Computed values

crystal & symmetry & system & functional & remark & result & experiment \\
\hline
YPb$_3$ intermetallic & Pm$\bar{3}$m, cubic & - & DFT (r2SCAN) & - & lattice constant a 4.861 Å & a = 4.813 Å (experimental value quoted from Havinga et al. 1970) \\
chromium indium chloride (Cr$_2$InCl$_6$) & P$\bar{3}$1m, trigonal & (11$\bar{2}$0) surface plane, 12.4 Å slab & DFT (LDA) & doubtful: it includes the strain energy of another functional's geometry & surface energy 0.30 J/m² & - \\
ordered La$_2$Te$_{2.75}$S$_{0.25}$ & C2, monoclinic & - & DFT-PBEsol & - & formation energy -1.52 eV per atom & - \\
SrZn$_2$Al$_6$ intermetallic & P4/mmm, tetragonal & neutral strontium antisite on the aluminum site (Sr$_{Al}$) (site 1 of 3), supercell size: 36 atoms & DFT (r2SCAN) & - & density of states within about 0.4 eV of the Fermi level 0.385 states/eV per atom & - \\
In$_4$N$_3$P & P3m1, trigonal & gallium replacing indium (Ga$_{In}$) (site 2 of 4), 1 out of 16 & MACE-MPA-0 (machine-learned potential) & - & substitution energy -0.29 eV & - \\
Pt$_{11}$In$_5$ intermetallic & P2/m, monoclinic & - & DFT (r2SCAN) & - & density of states within about 0.4 eV of the Fermi level 0.415 states/eV per atom & - \\
Pt$_2$AgSn$_4$ intermetallic & R$\bar{3}$m, rhombohedral & - & r2SCAN+SOC & - & density of states within about 0.4 eV of the Fermi level 0.341 states/eV per atom & - \\
tetragonal double perovskite Sr$_2$ZnWO$_6$ & - & potassium replacing strontium (K$_{Sr}$), 1 out of 6 & hybrid DFT (HSE06) & doubtful & computed widest gap near the Fermi level 3.941 eV; net spin moment of the cell 0.999 μB & - \\
trigonal Na$_3$InCl$_6$ & P$\bar{3}$1c, trigonal & - & DFT (r2SCAN) & - & volume 25.6 Å³ per atom & - \\
ZnIr$_2$Sn$_2$ intermetallic & P$\bar{3}$m1, trigonal & (10$\bar{1}$0) surface plane, 11.3 Å slab & DFT-PBEsol & - & work function 4.65 eV & - \\
ordered Sb$_2$Se$_{0.5}$Te$_{2.5}$ & R3m, rhombohedral & tin replacing antimony (Sn$_{Sb}$) (site 2 of 4), 1 out of 16 & optB88-vdW & doubtful: it includes the strain energy of another functional's geometry & substitution energy -0.27 eV & - \\
Cd$_2$Zn$_3$S$_4$Se (100) surface & Imm2, orthorhombic & 7.9 Å slab & HISS & - & electron affinity 3.54 eV & - \\
Ag$_2$GaAl$_6$ intermetallic & C2/m, monoclinic & (100) surface plane, 16.9 Å slab & r2SCAN-L & - & work function 4.08 eV & - \\
Pd6SiSb2 & P-62m & (10-10) surface, 18.1 Å film & MACE-MPA-0 (machine-learned potential) & - & surface energy 0.80 J/m² & - \\
Ni6AuAg3InSn & P3m1 & - & PET-OMat-S (machine-learned potential) & - & elastic Debye temperature 259.2 K & - \\
InSn2Sb3 & I4/mmm & - & hybrid DFT (HSE06) & doubtful & density of states within about 0.4 eV of the Fermi level 0.446 states/eV per atom & - \\
beryllium mercury sulfide (BeHgS$_2$) & P$\bar{4}$m2, tetragonal & silver replacing mercury (Ag$_{Hg}$), 1 out of 8 & DFT (LDA) & - & computed widest gap near the Fermi level 0.967 eV; computed gap between filled and empty levels 0.000 eV & - \\
Hf$_2$SnGeO$_8$ & Pmmm, orthorhombic & - & mTASK & - & computed widest gap near the Fermi level 3.255 eV; computed gap between filled and empty levels 3.255 eV & - \\
lanthanum manganese rhodium boride (La$_2$Mn$_2$Rh$_3$B$_4$) & Fmmm, orthorhombic & - & MACE-MPA-0 (machine-learned potential) & - & transverse speed of sound in a polycrystal 2.773 km/s; elastic Debye temperature 380.5 K & - \\
VW & - & (100) film, about 8 Å thick, with Ta for the outermost V & DFT-PBEsol & - & density of states within about 0.2 eV of the Fermi level 1.062 states/eV per atom & - \\
Y$_3$FeAg intermetallic & P2$_1$/m, monoclinic & (010) surface plane, 5.7 Å slab & vdW-DF2 & - & density of states within about 0.2 eV of the Fermi level 0.923 states/eV per atom & - \\
8H-SiC & - & iron replacing silicon (Fe$_{Si}$) (site 1 of 4), 12.5% Fe doping & rSCAN & - & computed widest gap near the Fermi level 0.256 eV; computed gap between filled and empty levels 0.256 eV & undoped SiC (8H, P63mc): band gap 2.86 eV (indirect, exciton gap) \\
Zr5AgSn3 & P63/mcm & - & hybrid DFT (HSE06) & - & density of states within about 0.4 eV of the Fermi level 0.561 states/eV per atom & - \\
CsNa$_2$Bi intermetallic & R$\bar{3}$m, rhombohedral & neutral argon interstitial defect (Ar$_{i}$), supercell size: 32 atoms & Hartree-Fock & - & computed widest gap near the Fermi level 4.715 eV; computed gap between filled and empty levels 4.715 eV & - \\